Thermal expansion at 300 K: theory against experiment

α-BeO. Calculations give 4.341 10⁻⁶/K with DFT-PBEsol, 4.553 10⁻⁶/K with DFT-r2SCAN and 4.809 10⁻⁶/K with DFT-PBE. In the lab it is 9 10⁻⁶/K (mean value) and 8 10⁻⁶/K (ceramic, sintered substrate).

rock-salt CoO (Fm-3m). Calculations give 10 10⁻⁶/K with a learned potential, quasi-harmonic to first order, on a structure that the potential relaxed and DFT didn't. Experiment gives 15 10⁻⁶/K (mean) and 11.3 10⁻⁶/K (298 K, synchrotron powder XRD).

TiMo2AlC2 (P63/mmc). Calculations give 7 10⁻⁶/K with DFT-r2SCAN and 6.8 10⁻⁶/K with r²SCAN, quasi-harmonic to first order. Measurements give 9 10⁻⁶/K (polycrystal, 98.3% dense, 350 to 1100 K).

rock-salt ScN (Fm-3m). Calculations give 7.639 10⁻⁶/K with DFT-PBEsol, 7.9 10⁻⁶/K with DFT-r2SCAN and 8.431 10⁻⁶/K with DFT-PBE. Measurements give 8.4 10⁻⁶/K (face-centred cubic, 293 to 1343 K) and 8.1 10⁻⁶/K (Debye-Scherrer X-ray diffraction).

cubic perovskite BaSnO3. Calculations give 9 10⁻⁶/K with DFT-r2SCAN, 9.866 10⁻⁶/K with DFT-PBEsol and 9 10⁻⁶/K with r²SCAN, quasi-harmonic to first order. Experiment gives 9.3 10⁻⁶/K (polycrystal, 95% dense, 300 to 1773 K).

zinc-blende InAs (F-43m). Calculations give 5.011 10⁻⁶/K with DFT-PBEsol, 4.9 10⁻⁶/K with r²SCAN+rVV10 and 6.487 10⁻⁶/K with DFT-PBE. Measurements give 5.19 10⁻⁶/K (zincblende) and 5.3 10⁻⁶/K (298 K).

hcp Y (P63/mmc). Calculations give 7.17 10⁻⁶/K with DFT-PBEsol and 6.593 10⁻⁶/K with PET-OMAD-S (machine-learned potential). Measurements give 10.6 10⁻⁶/K (hcp, 298 K), 10.8 10⁻⁶/K (mean coefficient) and 10.1 10⁻⁶/K (polycrystal, 298 to 1273 K, dilatometry).

B2 FeRh. Calculations give 8.9 10⁻⁶/K with DFT-r2SCAN and 8.9 10⁻⁶/K with r²SCAN, quasi-harmonic to first order. In the lab it is 9.5 10⁻⁶/K (295 K, measured value quoted from Ibarra and Algarabel).